Computed values

| Compound | Symmetry | Case | Theory | Remark | Calculated least direct gap [eV] | experiment |
|---|---|---|---|---|---|---|
| KI (potassium iodide) | Fm-3m, no. 225 | - | HSEsol | - | 4.87 | optical gap = 5.8 eV (lowest absorption peak) |
| chalcopyrite cadmium tin phosphide | - | based on the r²SCAN-rVV10 crystal structure | G0W0@r²SCAN, plus r²SCAN's shift by spin-orbit coupling | - | 1.16 | band gap = 1.17 eV (chalcopyrite) |
| orthoferrite TmFeO3 | - | - | revPBE | 4f levels left out | 0.69 | - |
| Sr2Bi2O5 | Pnma | - | HSE06, corrected for spin-orbit coupling | - | 3.29 | - |
| cotunnite (PbCl2) | Pnma | - | HSE06, corrected for spin-orbit coupling | - | 4.32 | band gap = 4.88 eV (orthorhombic, 298 K) |
| B1 cesium hydride | - | - | HSE06+D3 | - | 3.17 | band gap = 4.4 eV (at zero pressure) |
| Cu2MgSiS4 | Pmn2_1, no. 31 | - | HSE06+D3 | - | 3.25 | band gap = 3.2 eV (powder, UV/Vis/NIR diffuse reflectance) |
| inverse spinel cobalt gallate | Imma, no. 74 | - | B3LYP | - | 2.73 | - |
| spinel ZnCr2Se4 | - | - | r²SCANh | - | 1.42 | band gap = 1.3 eV (295 K, optical) |
| BaSnS2 | P2_1/c, no. 14 | based on the r²SCAN-rVV10 crystal structure | G0W0@PBE | - | 2.76 | band gap = 2.4 eV (monoclinic) |
| Cs2SnI6 | Fm-3m | on the r2SCAN+rVV10 structure | PBE0 | - | 1.43 | - |
| AgI | F-43m | - | HSE06+D3 | - | 2.49 | band gap = 2.92 eV (zincblende, 80 K, direct, transmission) |
| pyrite-type manganese diselenide | Pa-3, no. 205 | geometry optimized with r2SCAN | DFT-HSE06 | - | 1.87 | - |
| InI (indium(I) iodide) | Cmcm, no. 63 | - | r²SCAN0 | - | 2.69 | - |
| AsI3 (arsenic triiodide) | R-3, no. 148 | based on the r²SCAN-rVV10 crystal structure | G0W0@r²SCAN, plus r²SCAN's shift by spin-orbit coupling | - | 2.95 | - |
| rhombohedral gallium fluoride | - | geometry optimized with r2SCAN | evGW0 | - | 10.81 | band gap = 9.6 eV (rhombohedral) |
| Co3Al2Si3O12 | Ia-3d | - | revPBE+D3 | D3 may have made this false | 1.19 | - |
| MnPSe3 (manganese phosphorus triselenide) | R-3, no. 148 | - | r²SCAN0 | - | 3.64 | band gap = 2.29 eV (295 K, optical transmission) |
| 1T-titanium diselenide | - | - | PBE0 | - | 1.10 | TiSe2 (P-3c1): band gap = 0.11 eV (film, 2 layers, 10 K, ARPES) |
| portlandite (calcium hydroxide) | - | - | PBE0 | - | 6.64 | - |
| alpha-potassium nitrate | Pnma, no. 62 | - | HSE06+D3 | - | 5.10 | - |
| antifluorite Li2Te | Fm-3m | - | vdW-DF-cx | - | 3.15 | - |
| Ca3Cr2Si3O12 | Ia-3d | - | DFT-HSE06 | - | 5.39 | - |
| Ba2ZnWO6 | Fm-3m | on the r2SCAN structure | HSE06 with spin-orbit coupling | - | 4.54 | - |